Compound, Space group, Case, Method, Remark, Result, experiment
Sr2CaSb2, Ibam, -, r²SCAN+rVV10, -, "aa component of the lattice thermal conductivity tensor at 300 K (BTE with r2SCAN force constants) 1.81 W/mK; r2SCAN lattice thermal conductivity κL in the b direction at 300 K from the phonon Boltzmann equation 1.54 W/mK; c-axis phonon thermal conductivity κph at T = 300 K (Boltzmann transport equation, r²SCAN meta-GGA) 2.22 W/mK; mean free path above which phonons carry half of the heat at 300 K (Boltzmann transport, r²SCAN) 13.0 nm; isotropic average of the lattice thermal conductivity tensor at 300 K without isotopic disorder (phonon Boltzmann equation, r2SCAN meta-GGA) 1.87 W/mK; τ_4ph⁻¹/τ_tot⁻¹ for heat-carrying modes (r2SCAN-BTE, T = 300 K) 10.0 %", -
PbZrO3 (lead(II) zirconate), R-3, -, HSE06+D3, -, calculated minimum direct energy gap 4.62 eV; volumetric mass density 7.14 g/cm3; decomposition energy ΔEd (compound minus competing phases) 91 meV per atom, PbZrO3 (Pbam): density = 8.3 g/cm³
RbAu2AsS4, I222, -, r²SCAN+rVV10, -, volumetric mass density 5.41 g/cm3; decomposition energy ΔEd (compound minus competing phases) 40 meV per atom; cohesion energy 3.38 eV/atom, -
CsIn5S8, C2/m, -, perturbation theory (r²SCAN), -, ε_inf specified in the AMSET settings 6.4, -
Pr5Si4, P4_12_12, -, DFT-r2SCAN, 4f moments left out, largest atomic magnetic moment 0.25 μB; volume magnetization μ0M 0.09 T; magnitude of the spin polarisation P at the Fermi energy 21 %, -
SmRuGe, P4/nmm, -, DFT-r2SCAN, -, mean atomic volume 20.6 Å3/atom, SmRuGe (Pnma): volume = 19.11 Å³/atom (diffraction)
Cu2MgSiS4, Pmn21, -, "r²SCAN, harmonic", -, "frequency of the lowest-lying optic mode at the Brillouin-zone centre (r²SCAN, imaginary taken as negative) 62 cm⁻¹; r2SCAN wavenumber of the highest optical mode at Γ excluding the non-analytical term 516 cm⁻¹; lowest phonon frequency at cell-doubling wave vectors from r2SCAN (negative values denote imaginary modes) 57 cm⁻¹; frequency of the most unstable phonon mode from r2SCAN (negative, or 0 if all modes are stable) 0 cm⁻¹; highest r2SCAN phonon frequency 550 cm⁻¹; phonon DOS centroid (r2SCAN) 246 cm⁻¹", -
Mg3Ag6In, P21/m, -, "r²SCAN, from the Fermi surface", -, mean intraband plasma frequency 6.74 eV, -
Ga3SiCN3, P3m1, "temperature: 300, mass of: Si, mass: 69.7", "Boltzmann equation in r²SCAN, with Si's mass set to 69.7", -, "r2SCAN Boltzmann-transport lattice thermal conductivity κ_lat at 300 K, averaged over x, y and z, with the mass of one element artificially changed 185.40 W/mK; lattice thermal conductivity along the most conductive direction at 300 K (BTE, r2SCAN, atomic mass of one element changed) 202.06 W/mK; lattice thermal conductivity along the least conductive direction at 300 K (BTE, r2SCAN, one element's atomic mass modified) 152.09 W/mK; ratio of κph along the most conductive direction to that along the least conductive at 300 K with one element assigned a different mass (Boltzmann transport, r²SCAN meta-GGA) 1.33; r2SCAN BTE isotope-pure κph at T = 300 K, averaged over directions, with one element assigned a different mass 237.93 W/mK; average phonon linewidth-to-frequency ratio at 300 K from the r2SCAN Boltzmann transport equation with the mass of one element modified 0.20 %", -
Hg2CdS3, Imm2, (100)-oriented surface, DFT-r2SCAN, -, E_surf 0.32 J m-2, -
niobium tin carbide MAX phase, -, -, "Ziman's formula (on r²SCAN's electron-phonon coupling, with PBEsol's spin-orbit correction)", -, "d ln ρe-ph/dT at T = 300 K (r2SCAN, SOC-corrected where applicable) 0.399 % per K", -
ScMgIn, P6_3/mmc, -, isotropic Eliashberg theory in r²SCAN, -, Tc (isotropic Migdal–Eliashberg) 0.0 K, -
popovite (Cu5O2(AsO4)2), -, -, the RPA on the spins' coupling (on r²SCAN+U's orbitals), -, E_AFM − EFM (RPA) -10 meV per magnetic atom, -
Tb3RhGe3, C2/m, -, DFT-r2SCAN, -, mean atomic volume 21.3 Å3/atom, -
DyFe2Al, P-3m1, -, DFT-r2SCAN, -, volumetric mass density 7.49 g/cm3; decomposition energy ΔEd (compound minus competing phases) 60 meV per atom; DOS(EF) 0.54 per eV per atom, -
LaPd6Cu6, Immm, -, "r²SCAN, for the best-conducting or the mean polarisation", above a zero of ε1 at 2.31 eV that is too damped to count, lowest plasmon excitation energy (polarization-averaged or polarized along the best-conducting direction) 7.96 eV, -
TbCuO2, R-3m, -, DFT-r2SCAN, -, "aa component of the lattice thermal conductivity tensor at 300 K (BTE with r2SCAN force constants) 15.71 W/mK; r2SCAN lattice thermal conductivity κL in the b direction at 300 K from the phonon Boltzmann equation 15.71 W/mK; c-axis phonon thermal conductivity κph at T = 300 K (Boltzmann transport equation, r²SCAN meta-GGA) 16.33 W/mK; mean free path above which phonons carry half of the heat at 300 K (Boltzmann transport, r²SCAN) 134.3 nm; isotropic average of the lattice thermal conductivity tensor at 300 K without isotopic disorder (phonon Boltzmann equation, r2SCAN meta-GGA) 16.01 W/mK; τ_4ph⁻¹/τ_tot⁻¹ for heat-carrying modes (r2SCAN-BTE, T = 300 K) 17.6 %", -
CaO3, Aea2, -, DFT-r2SCAN, -, incompressibility 81 GPa, -
NiTiF6, R-3, (0001)-oriented surface, DFT-r2SCAN, -, E_surf 0.46 J m-2, -
In3CrO6, Ia-3, -, DFT-r2SCAN, -, rigidity modulus 74 GPa; Young's modulus (Y) 194 GPa, -
chalcopyrite zinc silicon diarsenide, -, -, G₀W₀@r²SCAN, -, calculated difference between the direct and fundamental G0W0 band gaps without excitonic effects 0.00 eV, -
Ba2VBr6, P21/c, -, Boltzmann equation in r²SCAN+rVV10, -, "wave-like tunneling fraction of the lattice thermal conductivity at 300 K from the Boltzmann transport equation with r2SCAN 18.00 %; mean ratio of phonon line width to phonon frequency at 300 K (DFT-BTE, r2SCAN) 3.19 %", -
Th2Fe17, R-3m, -, DFT-r2SCAN, -, volumetric mass density 8.75 g/cm3; decomposition energy ΔEd (compound minus competing phases) 13 meV per atom; cohesion energy 4.79 eV/atom; DOS(EF) 0.63 per eV per atom, -
Hg2BeTe3, Cmc2_1, -, Boltzmann equation in r²SCAN, -, wave-like tunneling fraction of the lattice thermal conductivity at 300 K from the Boltzmann transport equation with r2SCAN 10.95 %; maximum-to-minimum directional phonon thermal conductivity ratio at 300 K from the r²SCAN functional 1.3; lattice thermal conductivity along the least conductive direction at 300 K (r2SCAN) 0.64 W/mK; average frequency-normalised phonon broadening at 300 K at the r2SCAN level 4.7 %; BTE-calculated mean phonon thermal conductivity κph at 300 K using the r²SCAN functional 0.74 W/mK, -
Nb2Cr2C3, C2/m, -, "r²SCAN, from the optical spectrum", -, Drude plasma frequency 2.71 eV, -
CaAl2Si2, P-3m1, -, DFT-r2SCAN, -, rigidity modulus 47 GPa; Young's modulus (Y) 114 GPa, -
Ni4B2S6O25, P-3, -, r²SCAN+U, -, incompressibility 69 GPa, -
rock-salt thorium nitride, -, -, DFT-r2SCAN, -, room-temperature resistivity 21.2 μΩ·cm, resistivity = 20 μΩ cm (fcc)
GdFe2Ge2, I4/mmm, -, DFT-r2SCAN, -, mean atomic volume 16.9 Å3/atom, -
SnS2, Fdd2, -, "r²SCAN with the gap of HSE06, with independent particles", -, optical constant k of the film at 633 nm 0.00; n_film(633 nm) 2.35, -
Ca4Ni4Ge3, Cmcm, -, DFT-r2SCAN, -, volumetric mass density 4.83 g/cm3; decomposition energy ΔEd (compound minus competing phases) -10 meV per atom; cohesion energy 4.04 eV/atom; DOS(EF) 0.42 per eV per atom, -
ordered CuInTe0.5S1.5, C2, -, "AMSET without the carriers' screening of phonons (r²SCAN's bands fitted to HSE06's, with spin-orbit coupling)", -, "AMSET electron drift mobility at T = 600 K 280 cm² V⁻¹ s⁻¹; n-type Seebeck coefficient S (10¹⁹ cm⁻³, 600 K, AMSET) -161 μV K⁻¹; electron drift mobility along the second-best axis at T = 600 K from AMSET 285 cm² V⁻¹ s⁻¹; electron POP scattering rate at 600 K (undoped crystal) 35.5 per ps; POP share of the total electron scattering rate at 600 K (pure crystal) 94 %; electrical conductivity σ calculated with AMSET for 10¹⁹ cm⁻³ electron doping at 600 K 303 S/cm", -